DFT results

InZr₄AsN₂ (P6̄m2, hexagonal); r2SCAN meta-GGA; atomic volume: 17 Å3/atom
LiTaO₃ (lithium tantalate) (P2₁3, cubic); r2SCAN meta-GGA; atomic volume: 11 Å3/atom; vs measured: LiTaO3 (R3c): volume = 10.57 Å³/atom (293 K, diffraction)
PaCr₂Se₆ (C2/m, monoclinic); r2SCAN+rVV10; atomic volume: 24 Å3/atom
ZnMnInS4 (Imma); r2SCAN meta-GGA; atomic volume: 20 Å3/atom
IrPb₂KO₆ (Pnnm, orthorhombic); r2SCAN meta-GGA; atomic volume: 15 Å3/atom
Ni₂Fe₃ (Immm, orthorhombic); r2SCAN meta-GGA; atomic volume: 11 Å3/atom
CoNaKCl₄ (P2₁/m, monoclinic); r2SCAN+U+rVV10; atomic volume: 26 Å3/atom
AgCa₂Si (P2₁/m, monoclinic); r2SCAN meta-GGA; atomic volume: 26 Å3/atom
Sn₄AgPt₃Sr₂ (P4̄m2, tetragonal); r2SCAN meta-GGA; atomic volume: 24 Å3/atom
SnInHf₄C₂ (P6̄m2, hexagonal); r2SCAN meta-GGA; atomic volume: 17 Å3/atom
AlInV₄ (P4/mmm, tetragonal); r2SCAN meta-GGA; atomic volume: 15 Å3/atom
Sn₃PtNi₂La₃ (P6̄2m, hexagonal); r2SCAN meta-GGA; atomic volume: 23 Å3/atom
CrB-type RhTh; r2SCAN meta-GGA; atomic volume: 23 Å3/atom
SnY₂Na₂S₆ (C2/m, monoclinic); r2SCAN meta-GGA; atomic volume: 24 Å3/atom
PbRaCl₄ (P4/mmm, tetragonal); r2SCAN+rVV10; atomic volume: 31 Å3/atom
Pu₂LaCs₃S₆ (C2/m, monoclinic); r2SCAN+rVV10; atomic volume: 31 Å3/atom
Rh₄Ca₃Ge₁₃ (Pm3̄n, cubic); r2SCAN meta-GGA; atomic volume: 18 Å3/atom
ZnIr₂Sc₂ (Immm, orthorhombic); r2SCAN meta-GGA; atomic volume: 18 Å3/atom
AuPClF₃ (Pnma, orthorhombic); r2SCAN+rVV10; atomic volume: 18 Å3/atom; vs measured: volume = 19.26 Å³/atom (diffraction)
RuMo₂B₂ (Pnnm, orthorhombic); r2SCAN meta-GGA; atomic volume: 11 Å3/atom
La3RuAu2 (Cmmm); r2SCAN meta-GGA; atomic volume: 25 Å3/atom
SrGe₃Se₄ (Pm, monoclinic); r2SCAN+rVV10; atomic volume: 25 Å3/atom
Ga₃Mn₄Ti₂C₃ (C2/c, monoclinic); r2SCAN meta-GGA; atomic volume: 12 Å3/atom
Mo₆NdSe₈ (R3̄, rhombohedral); r2SCAN meta-GGA; atomic volume: 21 Å3/atom
Zn₅Cu₄Fe (P4/mmm, tetragonal); r2SCAN meta-GGA; atomic volume: 12 Å3/atom
TaIn₂Br₆ (P1̄, triclinic); r2SCAN+rVV10; atomic volume: 31 Å3/atom
Ir₂Rh₄La (I4/mmm, tetragonal); r2SCAN meta-GGA; atomic volume: 16 Å3/atom
Rb₄HBr₂Cl (P2/m, monoclinic); r2SCAN+rVV10; atomic volume: 36 Å3/atom
V₂UTl₂S₆ (C2/m, monoclinic); r2SCAN meta-GGA; atomic volume: 24 Å3/atom
Sc6CoRh5 (Cmmm); r2SCAN meta-GGA; atomic volume: 16 Å3/atom
Ba₄N₂Cl (R3̄m, rhombohedral); r2SCAN+rVV10; atomic volume: 30 Å3/atom
Cs2LiHg3F12 (R-3); r2SCAN meta-GGA; atomic volume: 17 Å3/atom